Calculated properties

MoSe6SnZr in P3m1 was studied in r²SCAN+rVV10, where its a-axis length equals 3.678 Å, its length of lattice vector c equals 18.45 Å, its mass per unit volume equals 5.991 g/cm³ and its mean NN distance equals 2.647 Å.
AsIn3S3 in Cm was studied in DFT-HSE06, where its a-axis length equals 13.81 Å, its b-axis length equals 4.081 Å, its length of lattice vector c equals 7.158 Å, its mass per unit volume equals 4.310 g/cm³, its mean NN distance equals 2.469 Å and its lattice angle β of the conventional cell equals 100.1 degrees.
Al4Cu3IrTa4 in Amm2 (pressure: 10 GPa) was studied in DFT-r2SCAN, where its a-axis length equals 7.958 Å, its b-axis length equals 4.953 Å, its length of lattice vector c equals 8.502 Å, its mass per unit volume equals 12.04 g/cm³ and its mean NN distance equals 2.534 Å.
Within DFT-r2SCAN, AsMo3P2 in R32 (ordered R32 structure with 67% unlike-atom pairs) is found to have an a-axis length of 5.675 Å, a length of lattice vector c of 9.685 Å, a mass per unit volume of 7.832 g/cm³ and a mean NN distance of 2.471 Å.
AsSc4Se3 in I4/mmm was studied in DFT-r2SCAN, where its a-axis length equals 5.458 Å, its length of lattice vector c equals 10.97 Å, its mass per unit volume equals 4.995 g/cm³ and its mean NN distance equals 2.691 Å.
PbSeSnTe in P4mm was studied in DFT-PBEsol, where its a-axis length equals 4.388 Å, its length of lattice vector c equals 12.46 Å, its mass per unit volume equals 7.369 g/cm³, its mean NN distance equals 2.984 Å, its minimum first-shell distance around Se equals 2.855 Å and its largest Se–ligand distance in the first coordination shell equals 3.189 Å.
Within r²SCAN+D3(BJ), thiourea phase V (thiocarbamide) (pressure: 3 GPa) is found to have an a-axis length of 6.781 Å, a b-axis length of 8.034 Å, a length of lattice vector c of 5.265 Å, a mass per unit volume of 1.763 g/cm³, a mean NN distance of 1.140 Å and a minimum first-shell distance around N of 1.012 Å. When CH4N2S (Pnma) is measured, a = 7.657, b = 8.588, c = 5.485 Å (diffraction, on the paper's own axes).
Within HSE06+D3, CF2OS in P2_1/c (-2.25% equibiaxial strain in (010)) is found to have an a-axis length of 5.677 Å, a b-axis length of 9.445 Å, a length of lattice vector c of 6.545 Å, a mass per unit volume of 2.061 g/cm³, a mean NN distance of 1.381 Å and a minimum first-shell distance around C of 1.188 Å.
GeHf3SiTa in C2 was studied in DFT-r2SCAN, where its a-axis length equals 5.212 Å, its b-axis length equals 9.211 Å, its length of lattice vector c equals 5.216 Å, its mass per unit volume equals 12.50 g/cm³ and its mean NN distance equals 2.705 Å.
Bi2SbSc6Te3 in C2/m (-4.5% equibiaxial strain in (001)) was studied in DFT-r2SCAN, where its a-axis length equals 6.953 Å, its b-axis length equals 12.01 Å, its length of lattice vector c equals 7.530 Å, its mass per unit volume equals 6.618 g/cm³, its mean NN distance equals 2.894 Å and its minimum first-shell distance around Bi equals 2.924 Å.
Within DFT-r2SCAN, BiPd8Sn2 in C2/m (+0.8% uniaxial strain parallel to [100]) is found to have an a-axis length of 14.92 Å, a b-axis length of 4.070 Å, a length of lattice vector c of 6.479 Å, a mass per unit volume of 11.51 g/cm³, a mean NN distance of 2.689 Å and a minimum first-shell distance around Sn of 2.667 Å.
Within DFT-HSE06, Bi2WO6 (BWO) in Aea2 (-4.5% equibiaxial strain in (001)) is found to have an a-axis length of 5.243 Å, a b-axis length of 15.94 Å, a length of lattice vector c of 5.644 Å, a mass per unit volume of 9.828 g/cm³, a mean NN distance of 1.963 Å and a minimum first-shell distance around O of 1.781 Å. In the lab, Bi2WO6 (Aea2) shows a = 5.461 Å (nanostructure, powder XRD, on the paper's own axes). In the lab, unstrained Bi2WO6 (Pca21) shows a density of 9.5 g/cm³.
Within DFT-r2SCAN, Ti6NO in R-3 is found to have an a-axis length of 5.124 Å, a length of lattice vector c of 14.44 Å, a mass per unit volume of 4.813 g/cm³ and a mean NN distance of 2.056 Å.
YTa7O19 (yttrium heptatantalate) in P-6c2 was studied in DFT-r2SCAN, where its a-axis length equals 6.211 Å, its length of lattice vector c equals 19.91 Å, its mass per unit volume equals 8.289 g/cm³, its mean NN distance equals 1.981 Å, its minimum first-shell distance around Y equals 2.388 Å and its largest Y–ligand distance in the first coordination shell equals 2.613 Å.
Within DFT-r2SCAN, BiIn2IrO8 in Cmmm (+0.8% equibiaxial strain in (001)) is found to have an a-axis length of 6.800 Å, a b-axis length of 6.983 Å, a length of lattice vector c of 6.525 Å, a mass per unit volume of 8.135 g/cm³, a mean NN distance of 2.021 Å and a minimum first-shell distance around In of 2.123 Å.
Within DFT-PBEsol, CoMoPt2 in Pmm2 (parallel spin alignment) is found to have an a-axis length of 2.691 Å, a b-axis length of 4.359 Å, a length of lattice vector c of 4.774 Å, a mass per unit volume of 16.16 g/cm³ and a mean NN distance of 2.664 Å.
CoH6LiNa2 in Fm-3m was studied in DFT-PBEsol, where its a-axis length equals 6.975 Å, its mass per unit volume equals 2.308 g/cm³ and its mean NN distance equals 1.768 Å.
Within DFT-PBEsol, HoPo (holmium polonide) in I4/mmm (+3% equibiaxial strain in (001)) (remark: doubtful) is found to have an a-axis length of 4.558 Å, a largest Ho–ligand distance in the first coordination shell of 3.278 Å and a strain perpendicular to the (001) plane of -0.465 %.
Within r²SCAN+D3(BJ), Te2Zr3 in I4/mmm (+3% equibiaxial strain in (001)) is found to have an a-axis length of 3.859 Å, a length of lattice vector c of 17.71 Å, a mass per unit volume of 6.658 g/cm³, a mean NN distance of 2.975 Å, a minimum first-shell distance around Te of 2.967 Å and a largest Te–ligand distance in the first coordination shell of 2.985 Å.
Within rev-vdW-DF2, AsFO in P2_1 (starting from the P21 structure) is found to have an a-axis length of 4.003 Å, a b-axis length of 4.407 Å, a length of lattice vector c of 5.633 Å, a mass per unit volume of 3.693 g/cm³, a mean NN distance of 1.814 Å and a lattice angle β of the conventional cell of 95.89 degrees.
Au2BaMg2 in I4/mmm (+0.75% uniaxial strain parallel to [001]) was studied in DFT-r2SCAN, where its a-axis length equals 4.450 Å, its length of lattice vector c equals 12.75 Å, its mass per unit volume equals 7.626 g/cm³, its mean NN distance equals 2.914 Å, its minimum first-shell distance around Au equals 2.767 Å and its largest Au–ligand distance in the first coordination shell equals 3.087 Å.
IrU in P2_1/c (+1.5% uniaxial strain parallel to [010]) was studied in DFT-PBEsol, where its a-axis length equals 5.563 Å, its b-axis length equals 10.40 Å, its length of lattice vector c equals 5.505 Å, its mass per unit volume equals 18.21 g/cm³, its mean NN distance equals 2.736 Å and its minimum first-shell distance around U equals 2.720 Å. Measurements on IrU (P21/c) find b = 10.59 Å (on the paper's own axes).
Within DFT-r2SCAN, tetragonal CuO2Sr (+0.75% uniaxial strain parallel to [001]) is found to have an a-axis length of 3.903 Å, a length of lattice vector c of 3.474 Å, a mass per unit volume of 5.747 g/cm³, a mean NN distance of 2.117 Å, a minimum first-shell distance around O of 1.951 Å and a largest O–ligand distance in the first coordination shell of 1.951 Å. Experimentally, unstrained CuO2Sr (Cmcm) has a density of 5.32 g/cm³ (single crystal, X-ray density). Experimentally, unstrained CuO2Sr (tetragonal, P4/mmm) has a = 3.93, c = 3.43 Å.
Gd3SbO3 in C2/m (at 20 GPa) was studied in DFT-PBEsol (remark: not the ground state), where its a-axis length equals 12.24 Å, its b-axis length equals 3.869 Å, its length of lattice vector c equals 10.98 Å, its mass per unit volume equals 9.631 g/cm³, its mean NN distance equals 2.266 Å and its minimum first-shell distance around Gd equals 2.078 Å. Measurements on Gd3SbO3 (C2/m) find a = 13.272, b = 3.897, c = 11.878 Å (293 K, X-ray diffraction, on the paper's own axes).
AgZn5 in Cmmm was studied in DFT-r2SCAN, where its a-axis length equals 3.868 Å, its b-axis length equals 11.82 Å, its length of lattice vector c equals 3.837 Å, its mass per unit volume equals 8.233 g/cm³, its mean NN distance equals 2.695 Å and its minimum first-shell distance around Zn equals 2.678 Å.
Ag6CdGa in P4/mmm was studied in DFT-r2SCAN, where its a-axis length equals 4.109 Å, its length of lattice vector c equals 8.261 Å, its mass per unit volume equals 9.875 g/cm³ and its mean NN distance equals 2.884 Å.
Within DFT-r2SCAN, Cu2TeY2 in P-6m2 is found to have an a-axis length of 4.124 Å, a length of lattice vector c of 7.873 Å, a mass per unit volume of 6.194 g/cm³ and a mean NN distance of 2.790 Å.
Nb7Ta3 in C2/m (-0.5% equibiaxial strain in (010)) was studied in DFT-r2SCAN, where its a-axis length equals 13.56 Å, its b-axis length equals 4.696 Å, its length of lattice vector c equals 5.693 Å, its mass per unit volume equals 11.04 g/cm³, its mean NN distance equals 2.838 Å and its minimum first-shell distance around Ta equals 2.842 Å.
CsOsF6 (caesium hexafluoroosmate(V)) in R-3m (+1% uniaxial strain parallel to [1-100]) was studied in DFT-HSE06, where its a-axis length equals 8.175 Å, its length of lattice vector c equals 8.203 Å, its mass per unit volume equals 4.618 g/cm³, its mean NN distance equals 2.052 Å, its minimum first-shell distance around Os equals 1.892 Å and its largest Os–ligand distance in the first coordination shell equals 1.893 Å.
Within DFT-r2SCAN, MnZnZr2 in P4/mmm (pressure: 2.5 GPa) is found to have an a-axis length of 4.527 Å, a length of lattice vector c of 3.287 Å, a mass per unit volume of 7.464 g/cm³, a mean NN distance of 2.797 Å, a minimum first-shell distance around Zr of 2.797 Å and a largest Zr–ligand distance in the first coordination shell of 2.797 Å.
AuSb3Sr2Zn2 in P6_3/mmc (pressure: 0.5 GPa) was studied in DFT-r2SCAN, where its a-axis length equals 4.611 Å, its length of lattice vector c equals 24.00 Å, its mass per unit volume equals 6.525 g/cm³, its mean NN distance equals 2.880 Å and its ⟨d⟩ from the Au site to its 3 NNs equals 2.662 Å.
C5H5FIN in P2_1/m was studied in HSE06+D3, where its a-axis length equals 6.799 Å, its b-axis length equals 6.319 Å, its length of lattice vector c equals 8.732 Å, its mass per unit volume equals 2.062 g/cm³, its mean NN distance equals 1.209 Å and its lattice angle β of the conventional cell equals 105.0 degrees.